Task: estimate the HSE06 result for ferroelectric LiNbO3 [R3c].
Answer: theoretical Eg (direct) 5.154 eV
Experiment gives it a smallest direct gap of 4.0 eV (single crystal, 298 K, direct transition).

Q: What does r2SCAN give for In6As5N [P31m]?
A: The ω_max(Γ) of the simulation cell is 482.9 cm-1 and the mixing enthalpy with respect to P63mc InN and P63mc InAs is 53.32 meV per atom.

Q: What does SevenNet-0 (machine-learned potential) give for GaPOS3 [P1] (-2.4% [001] uniaxial strain)?
A: The total energy per atom referenced to zero strain is 1.047 meV per atom and the uniaxial stress (+ tensile, − compressive) is -0.637 GPa.

Q: What does MACE-MPA-0 (machine-learned potential) give for Nb6As5P [P-62m] (remark: without LO-TO splitting)?
A: The ω_max(Γ) is 274 cm-1.

Task: estimate the HISS result for TaNbNi4Al6 [I4/mmm].
Answer: V/N 13.2 A^3/atom

Task: estimate the PBEsol result for VOsPt2 [P4/mmm].
Answer: magnetic moment 0.07 μB/atom

Task: estimate the HSE06 result for BaY2Se3 [P-3m1].
Answer: DOS within ~0.2 eV of EF 0.343 states/eV per atom

Task: estimate the PET-MAD-S 1.6 (machine-learned potential) result for KCa2InI6 [R3].
Answer: elastic constant C44 8.28 GPa, Poisson's ratio (Voigt–Reuss–Hill average) 0.339, longitudinal sound velocity vl (polycrystalline) 2.526 km/s, speed of sound (shear waves, polycrystal) 1.245 km/s and Debye temperature ΘD from the average sound velocity 118.2 K

Q: What does HISS+SOC give for Zr2VZn [P4/mmm]?
A: The DOS within ~0.2 eV of EF is 0.549 states/eV per atom and the average Fermi velocity is 3.204 10⁵ m/s.

Q: What does GFN1-xTB (tight binding) give for CoSi (cobalt monosilicide) [Pnma] (remark: doubtful: it relaxed to a cell whose proportions differ from the given one's by over 8%)?
A: The min. optical phonon freq. at Γ (imag. as negative) is 118.9 cm-1.

Task: estimate the HSE06 result for MgTa2O6 [P42/mnm] (-1.5% biaxial strain in the (001) plane).
Answer: theoretical band gap Eg 4.53 eV
Experiment gives MgTa2O6 (P42/mnm) an optical gap of 4.28 eV (at an unstated temperature, from the absorption edge in transmission, on a single crystal).

Task: estimate the MACE-MPA-0 (machine-learned potential) result for Cu2GaTlS4 [I-42m].
Answer: bulk elastic modulus 62 GPa